Calculated properties

## B1 lithium chloride
rSCAN results
average volume per atom: 17 Å3/atom
measured: volume = 17.00 Å³/atom (diffraction)

## KYHf2O6 (P4/mmm)
MACE-MPA-0 (machine-learned potential) results
G_VRH: 84.21 GPa
aggregate Young's modulus Y (VRH): 216.2 GPa
elastic stiffness coefficient c11: 303.0 GPa
elastic stiffness coefficient c12: 80.46 GPa
elastic stiffness coefficient c13: 96.23 GPa
elastic stiffness coefficient c33: 356.5 GPa

## ordered AlSe0.25S0.75 (P3m1)
PBE+D3(BJ) results
volumetric mass density: 2.654 g/cm3
⟨dNN⟩: 2.346 angstrom
a-axis lattice constant: 3.589 angstrom
unit cell dimension c: 15.88 angstrom
mean Al-site bond distance (CN = 4): 2.402 angstrom

## ordered Si0.5Ge0.125Sn0.375 (Cmm2), +1.6% (001) biaxial strain
PET-OMAD-S (machine-learned potential) results
average volume per atom: 26 Å3/atom

## NiMn (P-6m2)
PBE results
remark: doubtful
volumetric mass density: 8.787 g/cm3
⟨dNN⟩: 2.470 angstrom
a-axis lattice constant: 2.470 angstrom
unit cell dimension c: 4.065 angstrom
mean Mn-site bond distance (CN = 12): 2.476 angstrom

## aluminum tribromide (AlBr3), freestanding sheet
PBEsol results
VBM depth below vacuum: 7.0 eV

## Ba2ZrTiO6 (Fm-3m), at 15 GPa
HSE06 results
theoretical smallest valence-to-conduction band gap at the same k-point: 3.952 eV

## Sr2SnTiO6 (P4/mmm)
rigid-ion Morse (force field) results
G_VRH: 94.50 GPa
aggregate Young's modulus Y (VRH): 237.3 GPa
elastic stiffness coefficient c11: 297.2 GPa
elastic stiffness coefficient c12: 84.85 GPa
elastic stiffness coefficient c13: 105.3 GPa
elastic stiffness coefficient c33: 270.0 GPa

## Ge2HfSnO6 (I4mm), 6 GPa
PBEsol results
average electron effective mass: 0.49 mₑ

## InGaCuO4 (R3m), -0.75% uniaxial strain along [11-20]
PET-OMat-S (machine-learned potential) results
strain energy: 0.214 meV/atom
σ_uniaxial (tensile > 0): -0.743 GPa

## GaCdInO4 (R3m)
r²SCAN results
remark: without LO-TO splitting
highest Γ-point phonon frequency: 624 cm⁻¹

## Sc2TiO5 (Cmc21)
r²SCAN results
theoretical energy gap: 3.7 eV